DFT results

- MnFeAgAl3 (I4/mmm): N12 volume per atom 13.3 A^3/atom
- ordered Cd₀.₇₅Hg₀.₂₅S₀.₂₅Te₀.₇₅ (Pm), at p = 3 GPa: HSE06 hybrid DFT calculated energy band gap 1.04 eV
- ordered K₀.₅Li₀.₅BeSb (P-3m1): GGA-PBEsol (remark: doubtful) static k value 13.6
- ScRh₂NiB (P4/mmm): r2SCAN meta-GGA lattice constant a 4.099 Å, unit-cell parameter c 3.857 Å, mass per unit volume 8.206 g cm⁻³, ⟨d_NN⟩ 2.154 Å
- CaRhCu₄ (F-43m): PET-MAD-S 1.6 (machine-learned potential) lowest zone-centre optic mode frequency (negative when imaginary) 97.43 1/cm
- ordered CuAl₀.₅Ga₀.₅Cl₄ (C2): HSE06 hybrid DFT highest Γ-point phonon frequency of the simulation cell 491.3 1/cm, formation energy referenced to the I-4 phases of CuGaCl₄ and CuAlCl₄ 0.013 meV atom⁻¹
- HfTaMg2 (P4/mmm): r2SCAN meta-GGA mass per unit volume 8.458 g cm⁻³, ⟨d_NN⟩ 2.961 Å, lattice constant a 4.188 Å, unit-cell parameter c 4.568 Å, mean distance between the magnesium site and the 12 closest atoms 3.053 Å
- ScPt₂Zn₂Ga₂ (R-3m): GGA-PBEsol ΔE_f -0.71 eV per atom
- ordered Ba₀.₅Sr₀.₅Fe₂PAs (Amm2): PET-OMat-S (machine-learned potential) volume per atom 18.3 A^3/atom
- BaSr₂Cu₆Al₃ (C2/m): r2SCAN meta-GGA mass per unit volume 4.933 g cm⁻³, ⟨d_NN⟩ 2.623 Å, lattice constant a 7.451 Å, unit-cell parameter b 12.91 Å, unit-cell parameter c 5.961 Å, lattice angle β of the conventional cell 114.5 degrees
- Ga₂BN₂P (Imm2): LAK calculated direct band gap 2.051 eV
- TiTaW₂Si₂ (Fmm2): HSE06 hybrid DFT calculated energy band gap 0.00 eV
- BaAg2As2 (P4/mmm): rSCAN volume per atom 24.0 A^3/atom [lab value: BaAg2As2 (I4/mmm): volume = 23.02 Å³/atom (295 K, diffraction)]
- PbSi₄C₂Ge₃ (Imm2): rMS-RPBEl ΔE_f 0.30 eV per atom
- ordered Ba₀.₅Sr₀.₅LaF₅ (C2): r2SCAN meta-GGA volume per atom 15.8 A^3/atom
- Sr₂CrNbO₆ (C2/m), +2% [010] uniaxial strain: HSE06 hybrid DFT (remark: not the ground state) volume per atom 12.3 A^3/atom
- ordered Hf₀.₂₅Zr₀.₂₅Ti₀.₅TaGe (Amm2), at p = 8 GPa: r²SCAN+SOC calculated energy band gap 0.00 eV
- ordered Ga₀.₅Al₁.₅NP (Cmm2): GGA-PBEsol bulk modulus K 122 GPa
- RbCd₄P₂As (P4/mmm): GGA-PBEsol (remark: without LO-TO splitting) ω_max(Γ) 255 1/cm
- Sr2Y3ScO8 (Pmn21): r2SCAN meta-GGA average ε_∞ 3.949, zero-frequency electronic refractive index (directional average) 1.987
- Au2Ag3 (C2/m): r²SCAN+D3(BJ)+SOC (remark: doubtful: it includes the strain energy of another functional's geometry) ΔE_f -0.06 eV per atom
- BeCu₂BrCl₃ (Cm), under biaxial strain of -0.8% in the (010) plane: GFN1-xTB (tight binding) lowest zone-centre optic mode frequency (negative when imaginary) 65.09 1/cm
- CoAl₄As₄Se (R3m): GGA-PBEsol ΔE_f -0.32 eV per atom
- GaAl3As2Sb2 (Cm): r²SCAN50 calculated energy band gap 3.17 eV
- V₂Ir₃Al (P4/mmm): SevenNet-l3i5 (machine-learned potential) (remark: without LO-TO splitting) ω_max(Γ) 301 1/cm
- Ba₂Pd₃ (Immm), at the lattice parameters of Sr₂Pd₃: r2SCAN meta-GGA (remark: without LO-TO splitting) ω_max(Γ) 185 1/cm
- GeCdSn₂SbAs₃ (Cm): MS1 DOS near E_F (about ±0.2 eV) 0.223 states/eV per atom
- CaAgF₄ (I4/mcm): GGA-PBEsol ΔE_f -2.50 eV per atom
- ZrRuFeSn (F-43m), +2.4% [110] uniaxial strain: HSEsol calculated energy band gap 0.99 eV
- BaZnBO3F (P-6): GGA-PBEsol ΔE_f -2.62 eV per atom
- MgHfPd₂ (Fm-3m), under biaxial strain of +3% in the (111) plane: GGA-PBEsol volume per atom 17.3 A^3/atom
- TaRuCo (P6₃/mmc), +1.5% [0001] uniaxial strain: GGA-PBEsol lowest zone-centre optic mode frequency (negative when imaginary) 90.58 1/cm